Computed values

With r2SCAN+rVV10, we obtain for the cesium gadolinium chloride Cs₂GdCl₅ [Cmcm, #63] a formation enthalpy of -2.5 eV atom⁻¹.
With PBE, we obtain for the tantalum vanadium boride TaV₃B₄ [Pmm2, #25] a formation enthalpy of -0.8 eV atom⁻¹.
Calculations on the cesium cobalt oxide Cs₃Co₂O₅ [P2₁, #4] with r2SCAN+U yield a formation enthalpy of -1.4 eV atom⁻¹.
Calculations on the lithium ruthenium zinc phosphide Li₂RuZnP₂ [P4/nmm, #129] with r²SCAN yield a formation enthalpy of -0.7 eV atom⁻¹.
Calculations on LiVTe2O9 [P-1] with r2SCAN+U yield a formation enthalpy of -1.5 eV atom⁻¹.
Calculations on the calcium vanadium oxide CaV₂O₆ [C2/m, #12] with r²SCAN yield a formation enthalpy of -2.8 eV atom⁻¹. Measurements on it find a formation enthalpy of -2330 kJ/mol (298 K).
With r2SCAN+rVV10, we obtain for the rubidium silver gold iodide Rb₂AgAuI₆ [C2/m, #12] a formation enthalpy of -0.8 eV atom⁻¹.
With HSE06+D3, we obtain for monoclinic KClO₃ a formation enthalpy of -0.8 eV atom⁻¹. In experiments on it, the formation enthalpy is -397.7 kJ/mol, or -0.8244 eV/atom (298.15 K, National Bureau of Standards evaluation of thermochemical measurements).